Calculated properties

BaHfWO6 in Pnma
functional: r²SCAN
magnetization M: 0.00 μ_B/atom

CuMn3O4 in Cmmm
functional: r2SCAN+U
remark: the magnetic order is undecided
maximum atomic magnetic moment μ_max: 4.21 μB
μ0M: 0.00 T
magnitude of the spin polarization at the Fermi level: 0.00 %
energy advantage of parallel spin alignment over the best alternative arrangement: -49 meV per magnetic atom

ordered AuGe0.5Si0.5P in P1
functional: r2SCAN+rVV10
volume: 19.2 A^3/atom

FeSc2S4 in Fd-3m
functional: r²SCAN
volume: 20.7 A^3/atom
experiment: volume 20.68 Å³/atom (diffraction)

HgZn2In4Se9 in P1
functional: r2SCAN+rVV10
magnetization M: 0.00 μ_B/atom

YRuGaSb3 in R3m
functional: r2SCAN+rVV10
magnetization M: 0.00 μ_B/atom

NiPd2Zn in P4/mmm
functional: r²SCAN
volume: 13.4 A^3/atom

Mn5P2Te2 in P-3m1
functional: r²SCAN
shear modulus G: 31 GPa
E-modulus: 79 GPa

YIF8 in P21
functional: r2SCAN+rVV10
magnetization M: 0.00 μ_B/atom

YMn3O5 in P3m1
functional: r²SCAN
formation energy: -2.49 eV per atom

RuO3 (ruthenium trioxide) in Ama2
functional: r²SCAN
magnetization M: 0.00 μ_B/atom

NiFeHfO5 in P21/c
functional: r2SCAN+U
formation energy: -2.25 eV per atom

SrScZrN3 in P63mc
functional: r²SCAN
formation energy: -1.72 eV per atom

Li2MgAs2 in R-3m
functional: r2SCAN+rVV10
ΔE vs. competing phases: 102 meV atom⁻¹
DOS(EF): 0.01 per eV per atom

NiSn2Te3 in P63/mmc
functional: r2SCAN+rVV10
magnetization M: 0.00 μ_B/atom

Nb4V3Mn11 in P-3m1
functional: r2SCAN+DMFT at 600 K with a fixed double counting, paramagnetic
band gap of the paramagnetic state from DMFT: 0.0 eV
highest DMFT-calculated instantaneous local moment along the quantization axis: 3.41 μB
largest screened local moment along one axis from paramagnetic DMFT: 3.12 μB

YHfSnN3 in P21/m
functional: r2SCAN+rVV10
volume: 16.3 A^3/atom

BaB5O7N in P21
functional: an optimally tuned hybrid (PBE-based)
tuned fraction of short-range exact exchange: 34.4 %
second central moment of the Wannier function used in the tuning procedure: 0.82 Å²

Mo2SiO6 in P21
functional: r²SCAN
maximum atomic magnetic moment μ_max: 0.29 μB
μ0M: 0.00 T
magnitude of the spin polarization at the Fermi level: 15 %

TaBe2C2 in P-3m1
functional: r²SCAN
formation energy: -0.39 eV per atom

CuNbO4 in P-1
functional: r²SCAN
crystal density: 5.40 g/cm³
ΔE vs. competing phases: 99 meV atom⁻¹
atomization energy per atom: 5.46 eV per atom

CaLa3Mg5 in Pm
functional: r²SCAN
formation energy: -0.10 eV per atom

RuTaO5 in P2/c
functional: r2SCAN+rVV10
crystal density: 7.71 g/cm³
ΔE vs. competing phases: 22 meV atom⁻¹
atomization energy per atom: 6.26 eV per atom

Mg2Al4ZrSiN8 in Pm
functional: r²SCAN
shear modulus G: 114 GPa
E-modulus: 286 GPa

TaSiO4 in P3
functional: r²SCAN
crystal density: 5.38 g/cm³
ΔE vs. competing phases: 63 meV atom⁻¹

BiNi2TiO6 in P31c
functional: r2SCAN+U+rVV10
volume: 11.3 A^3/atom

Nb2MoO6 in P42/n
functional: r²SCAN
formation energy: -2.57 eV per atom

Sr2CrOsO6 in R-3
functional: r2SCAN+U
maximum atomic magnetic moment μ_max: 2.28 μB
μ0M: 0.00 T
energy advantage of parallel spin alignment over the best alternative arrangement: -230 meV per magnetic atom
experiment: ordered moment 2.03 μB (for Cr, give or take 0.3, at 2 K, by neutron diffraction, on a powder), saturation moment per atom 0.022 μB (polycrystal, 4.5 K, vibrating-sample magnetometry up to 35 T)

CaFe2Ge2 in C2/m, (4 0 -1)-oriented surface
functional: r²SCAN
work function Φ: 3.95 eV

YFeC in P42/mmc, (1 0 1)-oriented surface
functional: r²SCAN
work function Φ: 3.02 eV

CaSiO3 (calcium metasilicate) in R-3, (11-20)-oriented surface
functional: r²SCAN
IP: 6.23 eV

HgSeS3 in P31
functional: r²SCAN
shear modulus G: 9 GPa
E-modulus: 23 GPa